{"formula": "InGa2P3", "sg": "P3m1", "xc": "PBE", "bulk modulus B [GPa]": 69}
{"formula": "ZrTiO₄", "sg": "I4̄m2", "case": "-3% uniaxial strain along [001]", "xc": "GW (G0W0@PBEsol)", "computed Eg [eV]": 3.7, "measured": "unstrained ZrTiO4 (alloy, Pbcn): band gap = 3.65 eV (diffuse reflectance at room temperature)"}
{"formula": "TlBiS2", "sg": "R-3m", "xc": "PBE0@PBE", "computed direct band gap [eV]": 1.099, "measured": "band gap = 0.4 eV"}
{"formula": "InAlAsSb", "sg": "P3m1", "xc": "PBEsol+D3", "remark": "doubtful", "density of states N(E) averaged over approximately EF ± 0.2 eV [states/eV per atom]": 0.036}
{"formula": "RuVO₄", "sg": "P2₁/c", "case": "+2% biaxial strain in the (001) plane", "xc": "PBEsol", "average volume per atom [Å^3/atom]": 9}
{"formula": "GaAlAsBi", "sg": "I212121", "case": "+1% biaxial strain in the (001) plane", "xc": "PBEsol", "E(ε) − E(0) [meV per atom]": 1.255, "average in-plane normal stress (+ tensile, − compressive) [GPa]": 0.781}
{"formula": "CoAg2Cu", "sg": "Pmm2", "case": "at 6 GPa", "xc": "LDA", "density of states N(E) averaged over approximately EF ± 0.2 eV [states/eV per atom]": 0.916, "near-EF spin polarization [%]": -68.85, "highest spin magnetic moment among all atomic sites [Bohr magnetons]": 1.620}
{"formula": "TiTaO₄", "sg": "P4̄m2", "case": "at 4.5 GPa", "xc": "rSCAN", "net spin moment [μB per atom]": 0.2}